Computed values

LiF / GGA-PBEsol / computed smallest direct gap: 9.139 eV; vs experiment: band gap 13.7 eV (single crystal, optical absorption)
GaScO₃ (R3, rhombohedral) / LAK / computed smallest direct gap: 4.869 eV
LaYS₃ (P3m1, trigonal), +1% axial strain in the [11-20] direction / GGA-PBEsol / computed smallest direct gap: 1.988 eV; vs experiment: unstrained LaYS3 (P21/m): band gap 2.0 eV (at an unstated temperature)
ZrTiO4 (Pmma) / GW (G0W0 from PBE) / computed smallest direct gap: 3.808 eV; vs experiment: ZrTiO4 (alloy, Pbcn): band gap 3.65 eV (diffuse reflectance at room temperature)
In₂AlAs₃ (P3m1, trigonal), -2% axial strain in the [1-100] direction / HSE03 / computed smallest direct gap: 0.822 eV
GaVC₂ (R3m, rhombohedral) / r²SCAN / computed smallest direct gap: 1.567 eV
Mg₂SnS₃ (P-3m1, trigonal) / HSE / computed smallest direct gap: 2.049 eV
ScPb₂TaO₆ (Amm2, orthorhombic), +0.5% axial strain in the [001] direction / PBEsol0 / computed smallest direct gap: 4.536 eV
In₄GaN₅ (R-3m, rhombohedral) / GGA-PBE (remark: doubtful: the gap is so narrow that the bands may be crossed or inverted) / computed smallest direct gap: 0.041 eV; vs experiment: Ga0.2In0.8N (alloy, P63mc): band gap 0.98 eV (film, 10 K, photoluminescence)
PtSe₂, two-dimensional crystal / GGA-PBE / computed smallest direct gap: 1.514 eV
InGaAl₂O₆ (R3, rhombohedral), +2.4% axial strain in the [0001] direction / HSE06@PBE / computed smallest direct gap: 4.693 eV
SeBr (Aea2), +1.6% biaxial strain in the (010) plane / HSE06@PBE / computed smallest direct gap: 2.194 eV
fluorite HfO₂, at 8 GPa / GW (G0W0 from LDA) / computed smallest direct gap: 5.637 eV; vs experiment: HfO2 (phase not stated) at ambient pressure: smallest direct gap 5.9 eV
HfSiO₄ (R-3m, rhombohedral) / HSE / computed smallest direct gap: 5.326 eV
Ge3Si3N8 (Cc) / HSE06@PBE / computed smallest direct gap: 4.975 eV
Cs₂PtC₂ (P-3m1, trigonal) / GW (G0W0 from PBE) / computed smallest direct gap: 1.789 eV